Compound & Space group & Case & Functional & Result & measured \\
\hline
NaHF2 & R-3m & Li incorporated on the Na sublattice, site fraction 1/8 & PBE & calculated widest gap near the Fermi level 6.863 eV; calculated gap between filled and empty levels 6.863 eV & - \\
hexagonal Na3Sb & P63/mmc & (0001)-oriented surface, t_film = 19.1 Å & HSE06@PBE & ionization potential 3.15 eV & Na3Sb (P63/mmc): ionisation energy 3.1 eV (film, photoelectric threshold energy, photoemission threshold) \\
ZrPtGe2 & Pmn21 & neutral Pt vacancy, 32-atom supercell & PBEsol & mean outward shift of the defect site's first shell of neighbours -0.116 Å; largest shift of a host atom 0.221 Å & - \\
rock salt YBi & - & - & r2SCAN & volume 31.6 Å³/atom & - \\
BN & Fmm2 & isolated sheet, thickness of 2 layers & r²SCAN+rVV10 & calculated band gap 4.67 eV & BN (hexagonal, P63/mmc): band gap 5.9 eV (monolayer, 298 K, approximate value) \\
NaCl-type InP & - & (1 1 0)-oriented surface, t_film = 9.8 Å & rev-vdW-DF2 & surface energy 0.80 J/m2 & InP (F-43m): surface energy 0.86 J/m² ((110) face, fracture surface energy) \\
HfGe2TiO8 & I-4 & - & LDA & volume 9.6 Å³/atom & - \\
GaAlNAs & R3m & (11-20)-oriented surface, t_film = 7.1 Å & PBEsol & mean distance to the nearest neighbour 2.010 Å; distance between the film's outermost nuclei 6.616 Å; shortest distance between two atoms 1.821 Å & - \\
MnFe2Co & Imm2 & (0 1 0)-oriented surface, t_film = 8.1 Å & r2SCAN & work function 4.77 eV & - \\
bcc Ta & - & - & PBEsol & volume 17.6 Å³/atom & volume 18.01 Å³/atom (diffraction) \\
β-Zr2N2S & - & As incorporated on the S sublattice, 12.5% As-doped & PBEsol & calculated widest gap near the Fermi level 0.428 eV; calculated gap between filled and empty levels 0.000 eV & Zr2N2S (P63/mmc): optical gap 2.9 eV (film, nanostructure, 99 nm, ellipsometry) \\
CaMg2AsN & C2/m & - & PET-MAD-S 1.6 (machine-learned potential) & formation energy -0.93 eV/atom & - \\